First-principles data

When GeMgO3 (R-3) is measured, a = 4.936, c = 13.76 Å (ilmenite, high-pressure form) and the density is 4.97 g/cm³ (ilmenite). GGA-PBEsol gives ilmenite-type GeMgO3 a cell length a of 4.962 Å, a cell length c of 13.76 Å, a D_calc of 4.923 g/cm³ and a ⟨d_NN⟩ of 1.902 Å.
In experiments on O2W (P21/c), the density is 10.8 g/cm³. r2SCAN meta-GGA gives O2W in No. 225 a cell length a of 4.904 Å, a D_calc of 12.16 g/cm³, a ⟨d_NN⟩ of 2.123 Å and an avg. distance from W to its 8 NNs of 2.123 Å.
HSE06 hybrid DFT gives Al2AsIn4PSb4 in No. 5 (at 2 gigapascals) a cell length a of 6.152 Å, a cell length b of 18.47 Å, a cell length c of 6.153 Å, a D_calc of 5.255 g/cm³, a ⟨d_NN⟩ of 2.608 Å and a minimum distance from In to its nearest neighbors of 2.583 Å.
r2SCAN meta-GGA gives Cd4MgTe6Zn in No. 156 a cell length a of 4.565 Å, a cell length c of 22.55 Å, a D_calc of 5.326 g/cm³ and a ⟨d_NN⟩ of 2.783 Å.
Experimentally, O4SiZr (scheelite type, I41/a) at ambient pressure has a density of 5.19 g/cm³. Experimentally, O4SiZr (scheelite, I41/a) at ambient pressure has a = 4.712 Å. r2SCAN meta-GGA predicts that reidite (O4SiZr) in No. 88 (at 15 gigapascals) has a cell length a of 4.668 Å, a cell length c of 10.28 Å, a D_calc of 5.434 g/cm³, a ⟨d_NN⟩ of 1.712 Å, a minimum distance from Zr to its nearest neighbors of 2.121 Å and a distance from Zr to its farthest first-shell neighbor of 2.212 Å.
r2SCAN+D3(BJ) predicts that As3P in P-1 has a cell length a of 5.765 Å, a cell length b of 5.815 Å, a cell length c of 5.817 Å, a D_calc of 4.728 g/cm³ and a ⟨d_NN⟩ of 2.349 Å.
r2SCAN meta-GGA predicts that CsRbH2Cl4 in I422 has a cell length a of 7.243 Å, a cell length c of 8.682 Å, a D_calc of 2.641 g/cm³ and a ⟨d_NN⟩ of 2.043 Å.
r2SCAN+D3(BJ) predicts that Au2F8Mg in No. 12 has a cell length a of 8.865 Å, a cell length b of 6.447 Å, a cell length c of 5.371 Å, a D_calc of 6.318 g/cm³, a ⟨d_NN⟩ of 1.934 Å and a conventional unit-cell parameter β of 102.4 degrees.
r2SCAN meta-GGA gives C2GaSnV4 in No. 187 a cell length a of 3.004 Å, a cell length c of 12.84 Å, a D_calc of 6.888 g/cm³ and a ⟨d_NN⟩ of 2.215 Å.
In experiments on AgCNS (C2/c), a = 8.774, b = 7.972, c = 8.182 Å (X-ray diffraction, on the paper's own axes). In experiments on AgCNS (C2/c) at ambient pressure, the density is 3.746 g/cm³. GGA-PBEsol gives monoclinic AgCNS (at 12 gigapascals) a cell length a of 7.451 Å, a cell length b of 7.409 Å, a cell length c of 7.770 Å, a D_calc of 5.146 g/cm³, a ⟨d_NN⟩ of 1.511 Å and a minimum distance from C to its nearest neighbors of 1.169 Å.
GGA-PBEsol predicts that Cl2Cs2F4Ti in No. 12 (biaxially strained by -0.8% in the (001) plane) (remark: doubtful) has a cell length a of 11.16 Å, a cell length c of 7.169 Å, a D_calc of 3.248 g/cm³ and an out-of-plane strain ε_⊥ for the (001) orientation of 0.488 %.
When unstrained As2SnZn (I-42d) is measured, the density is 5.53 g/cm³ (298 K, pycnometry). When unstrained As2SnZn (chalcopyrite, I-42d) is measured, a = 5.851, c = 11.704 Å (298 K). HSE06 hybrid DFT gives chalcopyrite As2SnZn in No. 122 (biaxially strained by +0.5% in the (001) plane) a cell length a of 5.914 Å, a cell length c of 11.73 Å, a D_calc of 5.405 g/cm³, a ⟨d_NN⟩ of 2.523 Å, a minimum distance from Sn to its nearest neighbors of 2.621 Å and a distance from Sn to its farthest first-shell neighbor of 2.621 Å.